DFT results

Within HSE, CaAg2GeS4 (I-42m) (-1.5% uniaxial strain along [001]) is found to have a calculated band gap of 1.08 eV.

As₄Zr₃ (#220) ([001] axis strained uniaxially by -0.8%) was studied in HSE, where its calculated band gap equals 0.00 eV.

Within HSE06+D3(BJ), C₂₃H₂₅NO₄ (#2) (remark: doubtful: the cell isn't fully relaxed) is found to have a calculated band gap of 2.63 eV.

Within SCAN, MnSi₂V₅ (#115) is found to have a calculated band gap of 0.00 eV.

Gd3RuO7 (Cmcm) was studied in GGA-PBEsol (remark: doubtful: the gap is so narrow that the bands may be crossed or inverted), where its calculated band gap equals 0.05 eV.

F₆IrPb (#148) was studied in r²SCAN (remark: doubtful), where its calculated band gap equals 0.00 eV.

Within SOGGA, RhPdO2 (R-3m) (-1.6% uniaxial strain along [0001]) is found to have a calculated band gap of 0.00 eV. As measured, unstrained RhPdO2 (R-3m) has a band gap of 0 eV (metallic, no gap).

Within DFT-LDA, AgAuNa₂Te₂ (#187) is found to have a calculated band gap of 0.00 eV.

HfO₂TiZr₂ (#1) (P = 3 GPa) was studied in r²SCAN, where its calculated band gap equals 0.00 eV.

CdMg₃S₆Zn₂ (#8) was studied in evGW@r2SCAN, where its calculated band gap equals 4.48 eV.

AlBa₂Ni (#160) was studied in HISS, where its calculated band gap equals 0.00 eV.

Within LDA+SOC, AsFe₂Ni₉ (#123) is found to have a calculated band gap of 0.00 eV.